Calculations on the (0001) surface of Fe3Co4Ge2 (space group P-3m1) (22.1 Å film) with DFT (r2SCAN) yield a mean nearest-neighbour distance of 2.414 angstrom, a film thickness (nucleus to nucleus) of 21.22 angstrom and a closest atom–atom distance of 2.332 angstrom.
With HSE03, we obtain for Nb2ScLuSi2 (space group P4mm) a DOS near E_F (about ±0.4 eV) of 0.662 states/eV per atom.
Calculations on the (10-10) facet of RhKTe2 (space group P-3m1) (7.1-Å-thick slab) with TM yield a work function φ of 4.14 eV.
Calculations on a neutral missing Mg atom (VMg) in Pt6Mg2B (space group P4/mmm) (supercell size: 36 atoms) with DFT (r2SCAN) yield an average outward relaxation of the first-neighbor shell around the defect of 0.075 angstrom and a greatest distance moved by any host atom of 0.320 angstrom.
With hybrid DFT (HSE06), we obtain for a Pt substitutional on Hf (PtHf) (12-fold site) in Hf5Te4 (space group I4/m) (with 4% platinum) a DOS near E_F (about ±0.4 eV) of 0.430 states/eV per atom.
Measurements on AgNCO (P21/m) find a = 5.474, b = 6.378, c = 3.417 Å (neutron powder diffraction, on the paper's own axes). Calculations on AgNCO (space group P2_1/m) with r2SCAN+D3(BJ) yield a cell parameter a of 3.667 angstrom, a lattice constant b of 5.837 angstrom and a lattice parameter c of 5.771 angstrom.
Calculations on the (100) facet of AuPd8Fe2 (space group C2/m) (13.2-Å-thick slab) with HSE12 yield a work function φ of 4.40 eV.
Calculations on the (101) surface of Mg5Y (space group P4/mmm) (16.7 Å film) with HISS yield a work function φ of 3.59 eV.
Calculations on AlIn2Sb3 (space group Cmc2_1) with HISS yield a calculated band gap of 0.00 eV.
Calculations on the (11-20) surface of Hf2C (space group R-3m) (6.5 Å film) with DFT (r2SCAN) (remark: doubtful: the average over energy may be far from the value at the Fermi level itself, and can even change the other way) yield a DOS near E_F (about ±0.2 eV) of 0.765 states/eV per atom.
Calculations on the (010) surface of Pb4SnSe2Te3 (space group Cm) (6.7 Å film) with hybrid DFT (HSE06) yield an IP of 4.77 eV.
With DFT (r2SCAN), we obtain for AlCoIrMn (space group F-43m) an enthalpy of formation of -0.59 eV/atom.